Simulation summary

HSE03 predicts that LaMnFeSi2 (space group I-4m2) has a calculated E_gap of 0.00 eV. HSE predicts that CaLa₂Se₃ (space group P3̄m1, no. 164) (lattice fixed to that of BaLa₂Se₃) has a calculated E_gap of 0.00 eV. GGA-PBEsol gives K₂FBr (space group R3̄m, no. 166) a calculated E_gap of 4.04 eV. HSE predicts that antimony trioxide (space group P31c, no. 159) has a calculated E_gap of 3.08 eV. Experimentally, Sb2O3 (Fd-3m) has an optical gap of 4.0 eV (roughly, for indirect transitions, at an unstated temperature, by optical measurements). revTPSS gives HfAlC2 (space group P4/mmm) a calculated E_gap of 0.00 eV. HSE gives YTi₂InC (space group P4/mmm, no. 123) a calculated E_gap of 0.00 eV. TPSSh gives OsHBr6 (space group C2/m) (at 4 GPa) a calculated E_gap of 0.76 eV. HSE predicts that Cu₂HfSe₃ (space group C2/m, no. 12) has a calculated E_gap of 1.29 eV. vdW-DF3-opt2 gives InAl₂BP₄ (space group R3m, no. 160) a calculated E_gap of 0.29 eV. HISS predicts that VRuSi (space group I4mm, no. 107) has a calculated E_gap of 0.00 eV. r²SCAN gives Mg₄TeS₂Se (space group Pmm2, no. 25) a calculated E_gap of 2.28 eV. r²SCAN predicts that MgCdHgZnO₄ (space group Cm, no. 8) has a calculated E_gap of 0.21 eV. DFT-LDA predicts that titanium trialuminide (space group I4/mmm, no. 139) (lattice fixed to that of CrAl₃) has a calculated E_gap of 0.00 eV. Experimentally, unstrained TiAl3 (phase not stated) has a band gap of 0 eV (metallic, no gap). r²SCAN gives NaLi2LaP2 (space group P-3m1) a calculated E_gap of 1.05 eV. HISS gives Zr₂PdNiZn₂In₂ (space group P4̄m2, no. 115) a calculated E_gap of 0.00 eV. HSE12s gives Mg₂Zn₂S₃Se (space group P3m1, no. 156) (+1% axial strain in the [112̄0] direction) a calculated E_gap of 3.04 eV.